Computed values

CsCuDy2S4 (Cmcm) by r2SCAN => V/N 24 Å3/atom
Ag3Se2 (Fdd2) by r2SCAN => V/N 22 Å3/atom
Sc3Rh4Sb (R-3m) by r2SCAN => V/N 17 Å3/atom
Ge3Ir4La2Mg (P-4m2) by r2SCAN => V/N 19 Å3/atom
Nb6RhTi (Cmmm) by r2SCAN => V/N 17 Å3/atom
Ba2SnSbS5 (Cmc21) by r2SCAN+rVV10 => V/N 27 Å3/atom
ClO4Y3 (Cmcm) by r2SCAN => V/N 17 Å3/atom
CaPPt (I41md) by r2SCAN => V/N 20 Å3/atom
Ga3NiPt4Y2 (P-4m2) by r2SCAN => V/N 18 Å3/atom
La2ScTe6Y3 (C2/m) by r2SCAN+rVV10 => V/N 30 Å3/atom
CoGaSc4 (C2/c) by r2SCAN => V/N 20 Å3/atom
AcAl5Rh2 (Immm) by r2SCAN => V/N 19 Å3/atom
CNbSe2V (P3m1) by r2SCAN+rVV10 => V/N 16 Å3/atom
Rb4La3PaTe8 (R-3m) by r2SCAN+rVV10 => V/N 40 Å3/atom
GaLuNi (Pnma) by r2SCAN => V/N 17 Å3/atom
BaO6SeW (P21/c) by r2SCAN => V/N 15 Å3/atom
Ba2PtSb2 (C2/m) by r2SCAN+rVV10 => V/N 33 Å3/atom
Eu2Mg17 (P63/mmc) by r2SCAN => V/N 25 Å3/atom
Ca2MnV2O8·2H2O (P-1) by r2SCAN+U => V/N 11 Å3/atom
oP32-germanium by r2SCAN => V/N 24 Å3/atom [experimental value: Ge (Fd-3m): volume 22.63 Å³/atom (diffraction)]
iron thioaluminate (I-42m) by r2SCAN => V/N 21 Å3/atom
Co4MgZr3 (R-3m) by r2SCAN => V/N 16 Å3/atom
La3Ni7Rh2 (R-3m) by r2SCAN => V/N 16 Å3/atom
Ag2NaS4Sb (I-42m) by r2SCAN+rVV10 => V/N 25 Å3/atom
BiRh2Y2 (P4/mbm) by r2SCAN => V/N 22 Å3/atom
AuK3P2Rb2 (P63/mmc) by r2SCAN+rVV10 => V/N 33 Å3/atom
Sc6Mg5Tl (Cmmm) by r2SCAN => V/N 23 Å3/atom
CuIn12La4 (Im-3m) by r2SCAN => V/N 26 Å3/atom
CsRb3Se2 (Pmc21) by r2SCAN+rVV10 => V/N 39 Å3/atom
PtO(PO4) (C2/c) by r2SCAN => V/N 11 Å3/atom
CsRbNbI6 (C2) by r2SCAN+rVV10 => V/N 48 Å3/atom
RbNa2AgO2 (Pnnm) by r2SCAN => V/N 19 Å3/atom